{"formula": "Cs4Na3CaAu8", "sg": "Pm", "xc": "DFT-r2SCAN", "volume [Å³ per atom]": 32.5}
{"formula": "germanium ditelluride", "sg": "No. 140", "xc": "r2SCAN+rVV10", "volume [Å³ per atom]": 27.7}
{"formula": "BaSr2(AsO4)2", "sg": "R-3m", "xc": "DFT-HSE06", "volume [Å³ per atom]": 14.5}
{"formula": "La3Sn4", "sg": "No. 63", "xc": "DFT-PBEsol", "volume [Å³ per atom]": 30.0}
{"formula": "Sc4GeTe3", "sg": "Cmmm", "xc": "DFT-r2SCAN", "volume [Å³ per atom]": 24.5}
{"formula": "SrSnGeO5", "sg": "C2/c", "xc": "r2SCAN+rVV10", "volume [Å³ per atom]": 13.4}
{"formula": "TlAg3Ga20S32", "sg": "No. 121", "xc": "DFT-HSE06", "volume [Å³ per atom]": 22.9}
{"formula": "Ca3Pt2Bi3", "sg": "No. 63", "xc": "DFT-r2SCAN", "volume [Å³ per atom]": 26.2}
{"formula": "ordered In0.5GaAl0.5O3", "sg": "No. 2", "xc": "r2SCAN+rVV10", "volume [Å³ per atom]": 10.9}
{"formula": "Nb2Mo2C3", "sg": "No. 12", "xc": "DFT-PBEsol", "volume [Å³ per atom]": 11.8}
{"formula": "PrCo2Ge2", "sg": "No. 139", "case": "spin-restricted", "xc": "DFT-r2SCAN", "volume [Å³ per atom]": 16.6}
{"formula": "manganese(III) oxychloride", "sg": "No. 11", "xc": "r2SCAN+rVV10", "volume [Å³ per atom]": 16.4}
{"formula": "Nb4ZnGaC2", "sg": "No. 187", "xc": "DFT-r2SCAN", "volume [Å³ per atom]": 14.5}
{"formula": "Zn2Ni3SbO8", "sg": "C2/m", "xc": "DFT-HSE06", "volume [Å³ per atom]": 10.7}
{"formula": "La5RhGa2", "sg": "Pbam", "xc": "DFT-r2SCAN", "volume [Å³ per atom]": 29.6}
{"formula": "CaNbO4", "sg": "No. 2", "xc": "DFT-HSE06", "volume [Å³ per atom]": 14.1}
{"formula": "YMn2C2", "sg": "No. 164", "xc": "DFT-r2SCAN", "volume [Å³ per atom]": 12.6}
{"formula": "rock salt europium monoxide", "measured": "volume = 17.01 Å³/atom (diffraction)", "xc": "DFT-HSE06", "volume [Å³ per atom]": 16.8}
{"formula": "Y5V2O12", "sg": "No. 2", "xc": "r2SCAN+U", "volume [Å³ per atom]": 12.7}
{"formula": "Sr2ErBiO6", "sg": "No. 14", "xc": "DFT-r2SCAN", "volume [Å³ per atom]": 14.7}
{"formula": "Sc3Ni4Al", "sg": "No. 166", "xc": "DFT-r2SCAN", "volume [Å³ per atom]": 14.6}
{"formula": "YNb2Ga4", "sg": "I4/mmm", "xc": "DFT-r2SCAN", "volume [Å³ per atom]": 17.9}
{"formula": "Zr3TiMn8", "sg": "P3m1", "xc": "DFT-r2SCAN", "volume [Å³ per atom]": 16.1}
{"formula": "L21 Ni2TaGa", "measured": "volume = 13.05 Å³/atom (diffraction)", "xc": "r2SCAN+rVV10", "volume [Å³ per atom]": 12.9}